In the lab, NiSi2 (cubic, Fm-3m) at ambient pressure shows a density of 4.83 g/cm³ (298 K). In the lab, NiSi2 (fluorite, Fm-3m) at ambient pressure shows a = 5.39 Å. GGA-PBE predicts that NiSi2 in Fm-3m (at 8 gigapascals) has a cell parameter a of 5.356 angstrom, a mass density of 4.967 g/cm^3, a mean nearest-neighbour distance of 2.319 angstrom, a shortest bond length from Ni to its first coordination sphere of 2.319 angstrom, a largest Ni–ligand distance in the first coordination shell of 2.319 angstrom and a ΔV/V of -4.736 %.
GGA-PBEsol predicts that In3GaO6 in R3 has a cell parameter a of 5.391 angstrom, a unit cell dimension c of 14.22 angstrom, a mass density of 7.101 g/cm^3 and a mean nearest-neighbour distance of 2.048 angstrom.
Experimentally, unstrained NaMnSb (Cu2Sb type, P4/nmm) has a density of 4.39 g/cm³ (measured density). Experimentally, unstrained NaMnSb (P4/nmm) has a = 4.478, c = 7.555 Å (neutron powder diffraction). GGA-PBEsol gives NaMnSb in P4/nmm (uniaxial strain ∥ [110]: -2%) a cell parameter a of 4.281 angstrom, a unit cell dimension c of 7.455 angstrom, a mass density of 4.855 g/cm^3, a mean nearest-neighbour distance of 2.836 angstrom, a shortest bond length from Sb to its first coordination sphere of 2.681 angstrom and a largest Sb–ligand distance in the first coordination shell of 2.681 angstrom.
PBE+U predicts that Eu2Mo3Si4 in P21/c has a cell parameter a of 7.007 angstrom, a lattice parameter b of 6.984 angstrom, a unit cell dimension c of 6.888 angstrom and a cell angle beta (conventional cell) of 109.2 °.
GGA-PBEsol predicts that NiZnSn2 in P-3m1 has a cell parameter a of 4.164 angstrom, a unit cell dimension c of 4.978 angstrom, a mass density of 8.031 g/cm^3, a mean nearest-neighbour distance of 2.554 angstrom, a shortest bond length from Ni to its first coordination sphere of 2.489 angstrom and a largest Ni–ligand distance in the first coordination shell of 2.620 angstrom.
PBE+D3(BJ) gives Zn2SO4 in P2/c ((001)-plane biaxial strain: -1.5%) a cell parameter a of 5.435 angstrom, a lattice parameter b of 4.337 angstrom, a unit cell dimension c of 8.293 angstrom, a mass density of 3.858 g/cm^3, a mean nearest-neighbour distance of 1.666 angstrom and a shortest bond length from O to its first coordination sphere of 1.476 angstrom.
r²SCAN predicts that an isolated sheet of Hf2TiSe6 (uniaxial strain εxx = +2%, x ∥ shortest lattice vector) has a cell parameter a of 3.782 angstrom, a lattice parameter b of 19.16 angstrom, a mean nearest-neighbour distance of 2.615 angstrom, a distance between the outermost atomic planes of 3.123 angstrom, a shortest bond length from Hf to its first coordination sphere of 2.636 angstrom and a largest Hf–ligand distance in the first coordination shell of 2.679 angstrom.
rev-vdW-DF2 predicts that Sb2RuCoO6 in P4mm (at 1 gigapascals) has a cell parameter a of 3.728 angstrom, a unit cell dimension c of 8.950 angstrom, a mass density of 6.669 g/cm^3, a mean nearest-neighbour distance of 1.990 angstrom, a shortest bond length from Co to its first coordination sphere of 1.908 angstrom and a largest Co–ligand distance in the first coordination shell of 1.971 angstrom.
GGA-PBE predicts that Hg5STe4 in R3m has a cell parameter a of 4.621 angstrom, a unit cell dimension c of 56.52 angstrom, a mass density of 7.367 g/cm^3 and a mean nearest-neighbour distance of 2.794 angstrom.
r²SCAN gives Ba2TiTaO6 in P4/mmm (uniaxial strain ∥ [001]: +1.6%) a cell parameter a of 4.038 angstrom, a unit cell dimension c of 8.252 angstrom, a mass density of 7.399 g/cm^3, a mean nearest-neighbour distance of 2.177 angstrom, a shortest bond length from O to its first coordination sphere of 2.019 angstrom and a largest O–ligand distance in the first coordination shell of 2.103 angstrom.
Experiment gives unstrained LiNbO3 (R-3c) a = 5.138, c = 13.499 Å (diffraction). Experiment gives unstrained LiNbO3 (R3c) a density of 4700 kg/m³ (single crystal, trigonal 3m). LDA predicts that paraelectric LiNbO3 in R-3c (+3% biaxial strain in the (0001) plane) has a cell parameter a of 5.284 angstrom, a unit cell dimension c of 13.26 angstrom, a mass density of 4.593 g/cm^3, a mean nearest-neighbour distance of 1.990 angstrom, a shortest bond length from O to its first coordination sphere of 1.979 angstrom and a largest O–ligand distance in the first coordination shell of 2.034 angstrom.
GGA-PBEsol gives RuNiAl2 in Fm-3m a cell parameter a of 5.841 angstrom, a mass density of 7.125 g/cm^3 and a mean nearest-neighbour distance of 2.529 angstrom.
r²SCAN predicts that Hf2Sn2S7Te in Cm has a cell parameter a of 12.86 angstrom, a lattice parameter b of 7.474 angstrom, a unit cell dimension c of 7.399 angstrom, a mass density of 5.300 g/cm^3, a mean nearest-neighbour distance of 2.562 angstrom and a cell angle beta (conventional cell) of 123.5 °.
When unstrained SiC (21R, R3m) is measured, a = 3.079, c = 52.89 Å. When unstrained SiC (alpha, wurtzite, P63mc) is measured, the density is 3.21 g/cm³ (300 K). GGA-PBE predicts that 21R-SiC (uniaxial strain ∥ [0001]: +1.5%) has a cell parameter a of 3.091 angstrom, a unit cell dimension c of 53.94 angstrom, a mass density of 3.132 g/cm^3, a mean nearest-neighbour distance of 1.899 angstrom, a shortest bond length from C to its first coordination sphere of 1.898 angstrom and a largest C–ligand distance in the first coordination shell of 1.925 angstrom.
Experiment gives GeTe (R3m) a = 4.19, c = 10.6 Å (rhombohedrally distorted NaCl type) and a density of 6.2 g/cm³ (rhombohedral, low-temperature, experimental density). GGA-PBEsol gives α-GeTe in R3m a cell parameter a of 4.155 angstrom, a unit cell dimension c of 10.43 angstrom, a mass density of 6.398 g/cm^3, a mean nearest-neighbour distance of 2.831 angstrom, a shortest bond length from Te to its first coordination sphere of 2.831 angstrom and a largest Te–ligand distance in the first coordination shell of 3.105 angstrom.
r²SCAN gives AsTe in Fm-3m a cell parameter a of 5.899 angstrom, a mass density of 6.552 g/cm^3, a mean nearest-neighbour distance of 2.950 angstrom and a d_min(Te–any atom) of 2.950 angstrom.